First-principles data

With DFT-r2SCAN, we obtain for Al1 Ga2 P2 Sb1 [P3m1, trigonal] (external pressure of 6 GPa) (remark: without LO-TO splitting) a highest-frequency Γ mode without LO–TO splitting of 458 1/cm. With DFT-HSE06, we obtain for Lu1 Nb2 O8 Sc1 [Cm, monoclinic] (remark: without LO-TO splitting) a highest-frequency Γ mode without LO–TO splitting of 901 1/cm. With DFT-PBEsol, we obtain for Ga4AlNAs4 [R3m] (remark: without LO-TO splitting) a highest-frequency Γ mode without LO–TO splitting of 676 1/cm. With DFT-PBEsol, we obtain for In3 Pd2 Pt1 [P4/mmm, tetragonal] (remark: without LO-TO splitting) a highest-frequency Γ mode without LO–TO splitting of 161 1/cm. Calculations on C1 Ge4 [R3m, rhombohedral] (biaxially strained by +1% in the (0001) plane) with PET-OMat-S (machine-learned potential) (remark: without LO-TO splitting) yield a highest-frequency Γ mode without LO–TO splitting of 599 1/cm. With r2SCAN+rVV10, we obtain for S2 Te2 Ti1 W1 [P6̄m2, hexagonal] (+1% uniaxial deformation along [112̄0]) (remark: without LO-TO splitting) a highest-frequency Γ mode without LO–TO splitting of 368 1/cm. Calculations on B20 nickel monosilicide [P2₁3, cubic] with DFT-HSE06 (remark: without LO-TO splitting) yield a highest-frequency Γ mode without LO–TO splitting of 384 1/cm. As measured, NiSi (Pnma) has a highest zone-centre phonon of 398 cm⁻¹ (film, Raman scattering at room temperature). With DFT-HSE06, we obtain for TaVWRu [P4mm] (-4.5% uniaxial strain along [110], other dimensions held) (remark: without LO-TO splitting) a highest-frequency Γ mode without LO–TO splitting of 335 1/cm. Calculations on Cu4 Sb10 Sn1 [R3m, rhombohedral] with DFT-r2SCAN (remark: without LO-TO splitting) yield a highest-frequency Γ mode without LO–TO splitting of 216 1/cm. Calculations on Cu2CdVS2Se2 [Fmm2] with DFT-PBEsol (remark: without LO-TO splitting) yield a highest-frequency Γ mode without LO–TO splitting of 408 1/cm. With PET-MAD-S 1.6 (machine-learned potential), we obtain for F1 H3 K4 [I4/mmm, tetragonal] (remark: without LO-TO splitting) a highest-frequency Γ mode without LO–TO splitting of 660 1/cm. Calculations on C1 Ga2 Ti6 [Fm3̄m, cubic] with MACE-MPA-0 (machine-learned potential) (remark: without LO-TO splitting) yield a highest-frequency Γ mode without LO–TO splitting of 518 1/cm. With DFT-r2SCAN, we obtain for Cd1 In2 Ni9 [P3̄m1, trigonal] (remark: without LO-TO splitting) a highest-frequency Γ mode without LO–TO splitting of 261 1/cm. With DFT-r2SCAN, we obtain for Au2 Ca1 Ga2 Sc1 [P3̄m1, trigonal] (remark: without LO-TO splitting) a highest-frequency Γ mode without LO–TO splitting of 222 1/cm. Calculations on C4 Cd1 Hg1 N4 S1 Se3 [P1, triclinic] with DFT-r2SCAN (remark: without LO-TO splitting) yield a highest-frequency Γ mode without LO–TO splitting of 2199 1/cm. With BEEF-vdW, we obtain for Br3 Cl1 Rb4 [Pm3̄m, cubic] (-1.2% uniaxial deformation along [110]) (remark: without LO-TO splitting) a highest-frequency Γ mode without LO–TO splitting of 96 1/cm. With DFT-HSE06, we obtain for Ca1 Co1 Cu1 La1 [Amm2, orthorhombic] (fixed CaLaIrCu cell) (remark: without LO-TO splitting) a highest-frequency Γ mode without LO–TO splitting of 172 1/cm. With SOGGA, we obtain for Br2 Cd1 Cl2 Cs2 [I4/mmm, tetragonal] (remark: without LO-TO splitting) a highest-frequency Γ mode without LO–TO splitting of 218 1/cm. With PET-MAD-S 1.6 (machine-learned potential), we obtain for magnesium indium selenide (MgIn₂Se₄) [I4̄2m, tetragonal] (biaxially strained by +0.8% in the (110) plane) (remark: without LO-TO splitting) a highest-frequency Γ mode without LO–TO splitting of 283 1/cm. With vdW-DF2, we obtain for PN2F5 [P1] (remark: without LO-TO splitting) a highest-frequency Γ mode without LO–TO splitting of 2206 1/cm. Calculations on Nb5 Ni1 [Cmmm, orthorhombic] (external pressure of 10 GPa) with DFT-r2SCAN (remark: without LO-TO splitting) yield a highest-frequency Γ mode without LO–TO splitting of 271 1/cm. Calculations on Sr3CaLi2 [P4/mmm] with SevenNet-0 (machine-learned potential) (remark: without LO-TO splitting) yield a highest-frequency Γ mode without LO–TO splitting of 177 1/cm. Calculations on lead niobate (PbNb₂O₆) [C2/m, monoclinic] (biaxially strained by +3% in the (001) plane) with DFT-PBEsol (remark: without LO-TO splitting) yield a highest-frequency Γ mode without LO–TO splitting of 816 1/cm. With DFT-HSE06, we obtain for Au2 La1 P2 Sr1 [P3̄m1, trigonal] (-3.6% uniaxial deformation along [112̄0]) (remark: without LO-TO splitting) a highest-frequency Γ mode without LO–TO splitting of 276 1/cm. With DFT-HSE06, we obtain for Bi2 O7 Sr2 [Imma, orthorhombic] (remark: without LO-TO splitting) a highest-frequency Γ mode without LO–TO splitting of 714 1/cm. Calculations on Ba2Zn4Al2SiGe [Amm2] (-2.25% uniaxial strain along [001], other dimensions held) with DFT-PBEsol (remark: without LO-TO splitting) yield a highest-frequency Γ mode without LO–TO splitting of 359 1/cm. Calculations on Ge1 Ni1 Ti1 [Pnma, orthorhombic] (+1.5% (001) biaxial strain, out-of-plane dimension fixed) with DFT-r2SCAN (remark: without LO-TO splitting) yield a highest-frequency Γ mode without LO–TO splitting of 294 1/cm. With PET-OMAD-S (machine-learned potential), we obtain for Sc3SnO [Pm-3m] (remark: without LO-TO splitting) a highest-frequency Γ mode without LO–TO splitting of 483 1/cm. Calculations on Hg3 Mg1 Te5 Zn1 [R3m, rhombohedral] (-1.2% uniaxial deformation along [112̄0]) with DFT-r2SCAN (remark: doubtful: differences from other cells or methods may come from unequal k-meshes, smearings or other settings; without LO-TO splitting) yield a highest-frequency Γ mode without LO–TO splitting of 262 1/cm. With SevenNet-l3i5 (machine-learned potential), we obtain for Cd1 Cu2 S2 Se2 Ti1 [Fmm2, orthorhombic] (remark: without LO-TO splitting) a highest-frequency Γ mode without LO–TO splitting of 383 1/cm. With DFT-HSE06, we obtain for Mo5 Pt1 [Cmmm, orthorhombic] (fixed V₅Pt cell) (remark: without LO-TO splitting) a highest-frequency Γ mode without LO–TO splitting of 331 1/cm. With DFT-PBEsol, we obtain for Zr2RuPd [Fm-3m] (remark: without LO-TO splitting) a highest-frequency Γ mode without LO–TO splitting of 194 1/cm.